DFT results

| formula | symmetry | functional | remark | result | measured |
|---|---|---|---|---|---|
| orthorhombic FeNdO₃ | - | r²SCAN+U shifted to the HSE06 gap | - | static refractive index n(0) 2.21; ε_∞ 4.90; refractive index at 589 nm 2.30; optical anisotropy Δn in the long-wavelength limit 0.030; birefringence at 589 nm 0.032; constringence 20 | electronic permittivity = 5.53 (orthorhombic perovskite, single crystal, along b, 300 K, IR reflectivity above phonon frequencies), size of the birefringence = 0.08 (single crystal, at 0-2.0 THz, between a and c axes, negligible temperature dependence, THz time-domain spectroscopy) |
| BaSbO₂I | Cmcm | r²SCAN+rVV10 shifted to the HSE06 gap | - | static refractive index n(0) 2.09; ε_∞ 4.37; refractive index at 589 nm 2.16; optical anisotropy Δn in the long-wavelength limit 0.093; birefringence at 589 nm 0.098; constringence 23 | - |
| Cs2NaDyBr6 | Fm-3m | r²SCAN+rVV10 shifted to the HSE06 gap | 4f levels left out | static refractive index n(0) 1.76; ε_∞ 3.09; refractive index at 589 nm 1.79; constringence 33; absorption threshold for vertical transitions at α = 1 μm⁻¹ 5.71 eV; theoretical absorption onset relative to the band gap 0.18 eV | - |
| Mg₅CaP₄ | P-3m1 | r²SCAN shifted to the HSE06 gap | - | static refractive index n(0) 2.75; ε_∞ 7.58; refractive index at 589 nm 3.04; optical anisotropy Δn in the long-wavelength limit 0.075; birefringence at 589 nm 0.131; absorption threshold for vertical transitions at α = 1 μm⁻¹ 2.86 eV | - |
| TiPuTlCl₆ | C2/c | r²SCAN+U+rVV10 shifted to the HSE06 gap | - | static refractive index n(0) 1.93; ε_∞ 3.71; refractive index at 589 nm 1.58; optical anisotropy Δn in the long-wavelength limit 0.235; birefringence at 589 nm 0.739; absorption threshold for vertical transitions at α = 1 μm⁻¹ 1.66 eV | - |
| K₂MgMo₂O₈·2H₂O | P-1 | r²SCAN shifted to the HSE06 gap | - | static refractive index n(0) 1.76; ε_∞ 3.11; refractive index at 589 nm 1.80; optical anisotropy Δn in the long-wavelength limit 0.043; birefringence at 589 nm 0.045; constringence 35 | - |
| BaTeO₄ | P2₁/c | r²SCAN shifted to the HSE06 gap | - | static refractive index n(0) 1.79; ε_∞ 3.19; refractive index at 589 nm 1.81; optical anisotropy Δn in the long-wavelength limit 0.030; birefringence at 589 nm 0.034; constringence 41 | - |
| monazite CePO₄ | - | r²SCAN+U shifted to the HSE06 gap | - | static refractive index n(0) 1.74; ε_∞ 3.01; refractive index at 589 nm 1.75; optical anisotropy Δn in the long-wavelength limit 0.035; birefringence at 589 nm 0.036; constringence 78 | refractive index = 1.8 (monazite, at 589 nm, single rounded value) |
| ordered Cs₀.₅Na₀.₅AgPo | P-3m1 | r²SCAN+rVV10 shifted to the HSE06 gap | - | static refractive index n(0) 3.00; ε_∞ 9.02; refractive index at 589 nm 2.90; optical anisotropy Δn in the long-wavelength limit 0.479; birefringence at 589 nm 0.039; absorption threshold for vertical transitions at α = 1 μm⁻¹ 0.67 eV | - |
| TiGaTl₂Cl₆ | P-1 | r²SCAN+U+rVV10 shifted to the HSE06 gap | - | static refractive index n(0) 2.06; ε_∞ 4.23; refractive index at 589 nm 2.15; optical anisotropy Δn in the long-wavelength limit 0.041; birefringence at 589 nm 0.049; absorption threshold for vertical transitions at α = 1 μm⁻¹ 2.73 eV | - |
| NiHgGe₂O₆ | C2/c | r²SCAN+U shifted to the HSE06 gap | - | static refractive index n(0) 1.96; ε_∞ 3.82; refractive index at 589 nm 2.00; optical anisotropy Δn in the long-wavelength limit 0.093; birefringence at 589 nm 0.099; constringence 26 | - |
| Y₂GeCl₂ | P-3m1 | r²SCAN+rVV10 shifted to the HSE06 gap | - | static refractive index n(0) 3.30; ε_∞ 10.9; refractive index at 589 nm 2.24; optical anisotropy Δn in the long-wavelength limit 0.945; birefringence at 589 nm 1.127; absorption threshold for vertical transitions at α = 1 μm⁻¹ 0.99 eV | - |
| MnBiRbI₆ | P312 | r²SCAN+U+rVV10 shifted to the HSE06 gap | - | static refractive index n(0) 2.17; ε_∞ 4.70; refractive index at 589 nm 2.32; optical anisotropy Δn in the long-wavelength limit 0.073; birefringence at 589 nm 0.105; constringence 10 | - |
| C₄H₂F₂N₂O₃ | P2₁2₁2₁ | r²SCAN+rVV10 shifted to the HSE06 gap | - | static refractive index n(0) 1.64; ε_∞ 2.67; refractive index at 589 nm 1.66; optical anisotropy Δn in the long-wavelength limit 0.174; birefringence at 589 nm 0.189; constringence 37 | - |
| Ca3AlAs3 | Cmce | r²SCAN+rVV10 shifted to the HSE06 gap | - | static refractive index n(0) 2.86; ε_∞ 8.19; refractive index at 589 nm 3.40; optical anisotropy Δn in the long-wavelength limit 0.060; birefringence at 589 nm 0.158; absorption threshold for vertical transitions at α = 1 μm⁻¹ 2.07 eV | - |
| C₁₅H₁₂N₆OPbS₂ | P-1 | r²SCAN+rVV10 shifted to the HSE06 gap | - | static refractive index n(0) 1.91; ε_∞ 3.63; refractive index at 589 nm 1.98; optical anisotropy Δn in the long-wavelength limit 0.270; birefringence at 589 nm 0.321; constringence 15 | - |
| MgVO₅As | P2₁2₁2₁ | r²SCAN shifted to the HSE06 gap | - | static refractive index n(0) 1.77; ε_∞ 3.13; refractive index at 589 nm 1.80; optical anisotropy Δn in the long-wavelength limit 0.117; birefringence at 589 nm 0.132; constringence 33 | - |
| ScSi₄B₁₈C | C2/m | r²SCAN shifted to the HSE06 gap | - | static refractive index n(0) 3.17; ε_∞ 10.1; refractive index at 589 nm 3.76; optical anisotropy Δn in the long-wavelength limit 0.131; birefringence at 589 nm 0.147; absorption threshold for vertical transitions at α = 1 μm⁻¹ 1.92 eV | - |
| IrSeI | C2/m | r²SCAN+rVV10 shifted to the HSE06 gap | - | static refractive index n(0) 3.26; ε_∞ 10.6; refractive index at 589 nm 4.27; optical anisotropy Δn in the long-wavelength limit 0.564; birefringence at 589 nm 1.009; absorption threshold for vertical transitions at α = 1 μm⁻¹ 1.78 eV | - |
| V₄KO₈ | C2/m | r²SCAN+U shifted to the HSE06 gap | - | static refractive index n(0) 2.57; ε_∞ 6.59; refractive index at 589 nm 2.49; optical anisotropy Δn in the long-wavelength limit 0.274; birefringence at 589 nm 0.685; absorption threshold for vertical transitions at α = 1 μm⁻¹ 1.57 eV | - |
| C₂₄H₁₈N₆O₂ | P-1 | r²SCAN+rVV10 shifted to the HSE06 gap | - | static refractive index n(0) 1.98; ε_∞ 3.93; refractive index at 589 nm 2.17; optical anisotropy Δn in the long-wavelength limit 0.751; birefringence at 589 nm 1.091; absorption threshold for vertical transitions at α = 1 μm⁻¹ 2.64 eV | - |
| PuCe₃K₃O₈ | R-3m | r²SCAN+U shifted to the HSE06 gap | - | static refractive index n(0) 1.87; ε_∞ 3.49; refractive index at 589 nm 2.40; optical anisotropy Δn in the long-wavelength limit 0.238; birefringence at 589 nm 1.315; absorption threshold for vertical transitions at α = 1 μm⁻¹ 1.97 eV | - |
| SnF4 | I41/amd | r²SCAN shifted to the HSE06 gap | - | static refractive index n(0) 1.56; ε_∞ 2.42; refractive index at 589 nm 1.57; optical anisotropy Δn in the long-wavelength limit 0.033; birefringence at 589 nm 0.033; constringence 66 | - |
| Co₂Sr₂O₅ | P4/mmm | r²SCAN+U shifted to the HSE06 gap | - | static refractive index n(0) 2.25; ε_∞ 5.06; refractive index at 589 nm 2.39; optical anisotropy Δn in the long-wavelength limit 0.035; birefringence at 589 nm 0.051; absorption threshold for vertical transitions at α = 1 μm⁻¹ 2.84 eV | - |